DFT results

Ti$_{3}$RuZn$_{2}$ intermetallic [#123]; DFT (PBEsol) (remark: without LO-TO splitting); highest optical phonon frequency at Γ 309 cm⁻¹
NaIBr [#8]; HISS (remark: doubtful); hole effective mass (harmonic mean over directions) 0.267 m_0
CaCuSbTe3 [P21/m]; SG4 (remark: doubtful); hole effective mass (harmonic mean over directions) 0.593 m_0
ScTa5 [Cm], at 1 GPa; DFT (PBEsol); lattice parameter along the a axis 11.19 Å; lattice constant b 2.739 Å; c-axis length 7.345 Å; density ρ 14.35 g/cm3; average nearest-neighbor distance 2.739 Å; average distance from the Ta site to its 12 nearest neighbors 2.975 Å
ordered K$_{0.5}$Na$_{0.5}$Sr$_{0.5}$Ca$_{0.5}$I$_{3}$ [#146], -2% uniaxial strain parallel to [11$\bar{2}$0]; DFT (PBEsol); ⟨ε$_{⊥}$⟩ 0.774 %
V2Ru4ZnSi [P4/nmm]; DFT (PBEsol); near-Fermi-level density of states (DOS, window half-width ≈ 0.4 eV) 0.335 states/eV per atom
magnesium vanadium oxide MgVO$_{3}$ [#63], biaxially strained by +0.8% in the (100) plane; DFT (PBEsol); computed energy gap 0.9 eV
potassium aluminum fluoride KAlF$_{4}$ [#127]; HSE06@PBE; computed energy gap 9.5 eV
Cs4MgCdPb2 [C2/m]; r2SCAN meta-GGA; lattice parameter along the a axis 9.067 Å; lattice constant b 12.22 Å; c-axis length 6.981 Å; density ρ 4.647 g/cm3; average nearest-neighbor distance 3.475 Å; interaxial angle β in the conventional cell 90.16 degrees
Ti$_{4}$AgAl$_{5}$ intermetallic [#123], +2.4% uniaxial strain parallel to [001]; EAM (force field); V/N 18 Å³ per atom
AgIn intermetallic [#99], initial space group Cmm2; SCAN; near-Fermi-level density of states (DOS, window half-width ≈ 0.2 eV) 0.373 states/eV per atom
Na$_{2}$ZnGeTe$_{4}$ [#82]; vdW-DF-C09 (remark: doubtful: it includes the strain energy of another functional's geometry); ΔH$_{f}$ -0.4 eV atom⁻¹
Sr$_{2}$CuMnO$_{3}$Se [#129]; SOGGA; magnetic moment per atom 0.5 μB per atom
B3 BeTe, +2.4% uniaxial strain parallel to [110]; WC; hole effective mass (harmonic mean over directions) 0.282 m_0
cesium tin fluoride Cs$_{2}$SnF$_{6}$ [#225]; PET-MAD-S 1.6+D3(BJ) (machine-learned potential); bulk modulus B$_{0}$ 19 GPa
InGaAlSe3 [Cm]; HSE06+D3(BJ); computed energy gap 2.2 eV
Lu$_{3}$Cu$_{3}$SeS$_{5}$ [#157]; DFT (PBEsol); V/N 19 Å³ per atom
VZn$_{5}$Ag$_{2}$ intermetallic [#139]; HSEsol; near-Fermi-level density of states (DOS, window half-width ≈ 0.2 eV) 0.289 states/eV per atom; spin polarisation in the vicinity of the Fermi level -45.15 %; highest spin magnetic moment among all atomic sites 1.729 μ_B
monoclinic Cu$_{2}$GeS$_{3}$, biaxially strained by -3% in the (100) plane; HSE06 hybrid DFT; computed direct band gap 1.623 eV [expt.: unstrained Cu2GeS3 (Cc): band gap 1.59 eV (exciton photoluminescence)]
CSe2 [P42/mnm], at 6 GPa; HSE06 hybrid DFT; computed direct band gap 1.942 eV
Ru$_{4}$Pt$_{2}$NiAl$_{7}$ intermetallic [#12]; HSE06 hybrid DFT; computed energy gap 0.0 eV
ordered LaNiSn$_{0.5}$Si$_{0.5}$As [#99]; WC; near-Fermi-level density of states (DOS, window half-width ≈ 0.2 eV) 0.605 states/eV per atom
Pb$_{5}$H$_{10}$N$_{2}$Te$_{2}$ [#15], at 6 GPa; DFT-LDA; computed energy gap 0.4 eV
beryllium sulfide BeS [#164]; rev-vdW-DF2; effective mass of electrons 0.53 m_0
C4H16Cl6N2Pt [Immm], -1.6% uniaxial strain along [100]; HSE06+D3(BJ); computed energy gap 3.5 eV
Zr$_{6}$Ge$_{2}$N [#162], biaxially strained by +1% in the (11$\bar{2}$0) plane; r2SCAN+SOC; near-Fermi-level density of states (DOS, window half-width ≈ 0.2 eV) 0.749 states/eV per atom
Cd$_{3}$SSe$_{2}$ [#156]; DFT (PBEsol); ΔH$_{f}$ -0.6 eV atom⁻¹
scandium cobalt gallium germanide Sc$_{2}$CoGaGe [#12]; r2SCAN meta-GGA; density ρ 5.667 g/cm3; average nearest-neighbor distance 2.534 Å; lattice parameter along the a axis 9.811 Å; lattice constant b 4.004 Å; c-axis length 9.687 Å; interaxial angle β in the conventional cell 116.2 degrees
tin bismuth niobium oxide Sn$_{2}$BiNbO$_{6}$ [#146]; DFT-LDA; computed direct band gap 2.364 eV
CTe$_{2}$ [#136], at 1.5 GPa; HSE06+D3(BJ); computed direct band gap 1.712 eV; hole effective mass (harmonic mean over directions) 0.341 m_0
ordered GeS$_{0.5}$Te$_{0.5}$ [#160]; r2SCAN meta-GGA (remark: doubtful: it relaxed to a cell whose proportions differ from the given one's by over 8%); lowest optical-branch frequency at the BZ center (negative for an imaginary mode) 56.44 cm⁻¹
barium bismuth oxide Ba$_{3}$BiO [#221], biaxially strained by +1% in the (111) plane; WC; V/N 32 Å³ per atom